{"formula": "RbLiO", "sg": "Pnma", "xc": "DFT-HSE06", "calculated least direct gap [eV]": 3.84, "calculated band gap with spin-orbit coupling [eV]": 3.79, "density [g/cm³]": 3.52, "energy above competing phases [meV/atom]": -5}
{"formula": "molybdenum sulfide (MoS3)", "sg": "Ama2", "xc": "r2SCAN+rVV10", "volume [Å³ per atom]": 28}
{"formula": "CN2O2Y2", "sg": "P-3m1", "xc": "DFT-HSE06", "calculated least direct gap [eV]": 5.23}
{"formula": "K3AgMg4(AsO4)2(PO4)2·4H2O", "sg": "P1", "xc": "DFT-HSE06", "calculated band gap [eV]": 4.7}
{"formula": "Cu3PSe4", "sg": "Pmn21", "xc": "DFT-HSE06", "calculated least direct gap [eV]": 1.07, "lab value": "band gap 1.4 eV (powder, 295 K, diffuse reflectance)"}
{"formula": "Sr3ZrGe2O9", "sg": "P-3m1", "case": "(01-12) surface", "xc": "DFT-r2SCAN", "surface energy [J/m²]": 1.1}
{"formula": "Ga2GeMgP4", "sg": "I-42m", "xc": "DFT-r2SCAN", "bulk modulus [GPa]": 79}
{"formula": "Sr4NiPd3B4N4", "sg": "Pm", "xc": "DFT-r2SCAN", "net magnetic moment [μB per atom]": 0.0}
{"formula": "terbium tin germanide (TbSnGe)", "sg": "Cmcm", "xc": "DFT-r2SCAN", "shear modulus [GPa]": 46, "Young's modulus [GPa]": 114}
{"formula": "GdS24SbSc23Te11", "sg": "Pm", "xc": "r2SCAN+rVV10", "volume [Å³ per atom]": 25}
{"formula": "3R-AgO2Sc", "xc": "DFT-r2SCAN", "remark": "no self-trapped carrier was found", "hole self-trapping energy [eV]": 0.00}
{"formula": "barium hafnium oxide (Ba3HfO5)", "sg": "Amm2", "xc": "DFT-r2SCAN", "volume [Å³ per atom]": 18}
{"formula": "pyrite-type MgSe2", "xc": "DFT-r2SCAN", "density [g/cm³]": 4.46, "energy above competing phases [meV/atom]": -14}
{"formula": "LaInSe2", "sg": "R-3m", "xc": "DFT-r2SCAN", "bulk modulus [GPa]": 36}
{"formula": "AlLi2N8P2ScY2", "sg": "P-4", "xc": "PBE0", "net magnetic moment [μB per atom]": 0.0}
{"formula": "silver mercury indium sulfide (AgHg2InS4)", "sg": "Cm", "case": "neutral Ag vacancy", "xc": "r2SCAN+rVV10", "change of the net moment by a vacancy [μB]": 0.00}
{"formula": "aluminum molybdenum oxide (Al4Mo2O9)", "sg": "P-3c1", "case": "(01-12) face", "xc": "r2SCAN+U", "surface energy [J/m²]": 1.7}
{"formula": "AlFGe3HKMg6O14", "sg": "P-1", "xc": "DFT-HSE06", "calculated least direct gap [eV]": 5.08}
{"formula": "erbium cobalt silicide (ErCoSi)", "sg": "Pnma", "xc": "DFT-r2SCAN", "remark": "4f moments left out", "net magnetic moment [μB per atom]": 0.0}
{"formula": "chalcocyanite (CuO4S)", "xc": "r2SCAN+U+rVV10", "volume [Å³ per atom]": 11, "lab value": "volume 11.27 Å³/atom (100 K, diffraction)"}
{"formula": "(0 0 1)-oriented intermetallic La2Pd2Al surface", "sg": "Immm", "xc": "RPBE", "adsorption energy of N by RPBE [eV]": -0.99}
{"formula": "Pb4Ru4O13", "sg": "F-43m", "xc": "DFT-r2SCAN", "density [g/cm³]": 8.78, "cohesive energy [eV/atom]": 4.76, "states at Fermi level [per eV per atom]": 0.274}
{"formula": "(2 1 1)-oriented Ba4InNb2O12Zn surface", "sg": "P4/mmm", "xc": "DFT-r2SCAN", "surface energy [J/m²]": 1.0}
{"formula": "Y5Sb4", "sg": "Cmce", "xc": "DFT-r2SCAN", "bulk modulus [GPa]": 65}
{"formula": "intermetallic BaCu3", "sg": "Pmmn", "xc": "DFT-r2SCAN", "density [g/cm³]": 6.40, "cohesive energy [eV/atom]": 3.44, "states at Fermi level [per eV per atom]": 0.404}
{"formula": "potassium scandium selenide (KScSe2)", "sg": "P63/mmc", "xc": "DFT-r2SCAN", "formation energy [eV per atom]": -1.9}
{"formula": "intermetallic YFe3Co2", "sg": "P6/mmm", "xc": "DFT-r2SCAN", "largest atomic moment [μB]": 2.84, "magnetisation [T]": 1.45, "size of the spin polarisation at Fermi level [%]": 54, "lead of parallel spins over the best other order [meV per magnetic atom]": 167}
{"formula": "Ni3Sn-type AlLa3", "sg": "P63/mmc", "case": "dilute limit of Ca doping", "xc": "DFT-r2SCAN", "heat of solution of Ca on Al's site [eV]": 0.85, "heat of solution of Ca on Al's site at saturation [eV]": 0.85, "change of volume by one atom of Ca on Al's site [Å³]": 25.8}
{"formula": "BiF5In2O2", "sg": "Cmc21", "xc": "r2SCAN+rVV10", "formation energy [eV per atom]": -2.4}
{"formula": "delafossite CuGaO2", "case": "neutral O vacancy, O-rich", "xc": "DFT-r2SCAN", "formation energy [eV]": 5.0}
{"formula": "CI2Y2", "sg": "P-3m1", "xc": "rev-vdW-DF2", "calculated band gap [eV]": 0.4}
{"formula": "sodium bismuth oxide (NaBi3O8)", "sg": "Cmmm", "case": "(0 1 1) face", "xc": "r2SCAN+rVV10", "work function [eV]": 4.9}